With HSE06+D3, we obtain for ZrICl3 (space group Pc) a calculated min. direct gap of 3.32 eV, a ρ of 3.49 g cm⁻³ and an energy relative to competing phases of 18 meV/atom. Calculations on CeCs2Br6 (space group P-3m1) with hybrid DFT (HSE06) yield a calculated min. direct gap of 2.58 eV. With hybrid DFT (HSE06), we obtain for PdK2Te2 (space group Immm) a calculated min. direct gap of 1.93 eV. With hybrid DFT (HSE06), we obtain for Ag4SbSe4Br (space group I-4) a calculated min. direct gap of 1.35 eV. With hybrid DFT (HSE06), we obtain for chalcopyrite copper aluminum diselenide a calculated min. direct gap of 2.28 eV. Measurements on it find a band gap of 2.71 eV (chalcopyrite). With r²SCAN+rVV10, we obtain for elpasolite cesium sodium lanthanum chloride a calculated min. direct gap of 5.39 eV. With hybrid DFT (HSE06), we obtain for GaTeI (space group Pmn21) a calculated min. direct gap of 2.52 eV. Calculations on phosphorus triiodide (PI3) (space group P63cm) with hybrid DFT (HSE06) yield a calculated min. direct gap of 2.70 eV. With hybrid DFT (HSE06), we obtain for IrRhI4Cl2 (space group C2) a calculated min. direct gap of 2.18 eV. Calculations on thallium antimony sulfide (TlSbS2) (space group Cm) with hybrid DFT (HSE06) yield a calculated min. direct gap of 0.72 eV. In the lab, TlSbS2 (P-1) shows a smallest direct gap of 1.69 eV (300 K, reflectivity). With hybrid DFT (HSE06), we obtain for benitoite-type TiBaGe3O9 a calculated min. direct gap of 5.16 eV. With hybrid DFT (HSE06), we obtain for CdCa2Sb2 (space group Cmc21) a calculated min. direct gap of 1.04 eV. With hybrid DFT (HSE06), we obtain for SbAsSe3 (space group R3m) a calculated min. direct gap of 0.84 eV. With hybrid DFT (HSE06), we obtain for lutetium chloride (LuCl3) (space group P63/mmc) a calculated min. direct gap of 4.80 eV. Calculations on TiBa2SiO6 (space group Cm) with hybrid DFT (HSE06) yield a calculated min. direct gap of 5.43 eV. With DFT (r2SCAN), we obtain for Ga2ZnY2O7 (space group P63mc) a calculated min. direct gap of 3.16 eV. Calculations on beta-copper(I) tetraiodomercurate(II) with hybrid DFT (HSE06) yield a calculated min. direct gap of 1.78 eV. In experiments on Cu2HgI4 (I-42m), the band gap is 1.96 eV (film, optical measurement). With hybrid DFT (HSE06), we obtain for zinc tetracyanoplatinate (ZnPt(CN)4) (space group P-42m) a calculated min. direct gap of 3.46 eV. With hybrid DFT (HSE06), we obtain for InLaI4 (space group C2/m) a calculated min. direct gap of 2.21 eV. With hybrid DFT (HSE06), we obtain for CdSbO2Br (space group P21/m) a calculated min. direct gap of 3.35 eV. With hybrid DFT (HSE06), we obtain for Ba5Se3Cl4 (space group R-3m) a calculated min. direct gap of 3.89 eV. With DFT (r2SCAN), we obtain for alpha-NaVO3 (space group C2/c) a calculated min. direct gap of 3.65 eV. As measured, it has a band gap of 3.1 eV (powder, 295 K, diffuse reflectance). With hybrid DFT (HSE06), we obtain for LuTeCl (space group Pmmn) a calculated min. direct gap of 2.15 eV. With hybrid DFT (HSE06), we obtain for InLiGe2Se4 (space group C2/m) a calculated min. direct gap of 1.09 eV. Calculations on Zn10Cs2P3Br13 (space group Cm) with hybrid DFT (HSE06) yield a calculated min. direct gap of 3.27 eV. Calculations on CuBe2InTe4 (space group I-4) with hybrid DFT (HSE06) yield a calculated min. direct gap of 1.78 eV. With hybrid DFT (HSE06), we obtain for HfCuTlTe3 (space group Cmcm) a calculated min. direct gap of 0.48 eV. Calculations on In2(NO2)Cl5 (space group Amm2) with rev-vdW-DF2 yield a calculated min. direct gap of 2.37 eV. With hybrid DFT (HSE06), we obtain for germanium selenide (GeSe) (space group Pnma) a calculated min. direct gap of 1.34 eV. In the lab, GeSe (orthorhombic layered, Pnma) shows a smallest direct gap of 1.21 eV (300 K, photoreflectance). With hybrid DFT (HSE06), we obtain for BaPb2Cl6 (space group P-62m) a calculated min. direct gap of 4.34 eV. Calculations on LaH3F6 (space group Pm-3) with hybrid DFT (HSE06) yield a calculated min. direct gap of 9.43 eV and a ρ of 4.25 g cm⁻³. With HSE06+D3, we obtain for AlInS3 (space group Cc) a calculated min. direct gap of 3.56 eV, a ρ of 3.57 g cm⁻³ and an energy relative to competing phases of 23 meV/atom.